## Heusler VCo2Al
r²SCAN results
net moment: 0.50 μB per atom
measured: saturation moment per atom 0.4875 μB

## Mn3Ga2Al [Cmmm], shear strain of +3% between the [010] and [001] directions
GGA-PBEsol results
net moment: 1.18 μB per atom

## CrAlS3 [Cmc2_1]
r²SCAN results
net moment: 0.60 μB per atom

## PtMnTe4 [P2/m]
HSE06 results
remark: not the ground state
net moment: 0.57 μB per atom

## CrCu3As2 [P-4m2]
LDA results
net moment: 0.09 μB per atom

## Sr2FeO2F2 [I4/mmm], -2.4% uniaxial strain along [110]
r²SCAN results
net moment: 0.53 μB per atom

## LaTi2Ga2 [I4/mmm], in the LaSc2Ga2 lattice
LDA results
net moment: 0.13 μB per atom

## ilmenite NiTiO3, uniaxial strain ∥ [1-100]: +3%
LDA results
remark: not the ground state
net moment: 0.40 μB per atom
measured: unstrained NiTiO3 (R-3): saturation moment per atom 0.446 μB (in a saturating field, 1.5 K, pulsed-field magnetisation)

## Pd7Ni [Fm-3m]
r²SCAN results
net moment: 0.50 μB per atom

## CdMn4Se4Te [Cm], in the CdZn4Se4Te lattice
HISS results
net moment: 2.00 μB per atom

## Mn2CoSn [F-43m]
TM results
net moment: 1.88 μB per atom
measured: saturation moment per atom 0.745 μB (polycrystal, 5 K, SQUID)

## CoRhO4 [P2/m]
vdW-DF2 results
net moment: 0.13 μB per atom

## SrCuF4 [I4/mcm]
r2SCAN+D3(BJ) results
net moment: 0.17 μB per atom

## Mn5Al [P4/mmm]
HSE06 results
remark: doubtful
net moment: 1.75 μB per atom

## SbCrO3 [R3c]
vdW-DF-cx results
net moment: 0.00 μB per atom

## Ir3Co2 [I4/mmm]
GGA-PBEsol results
net moment: 0.42 μB per atom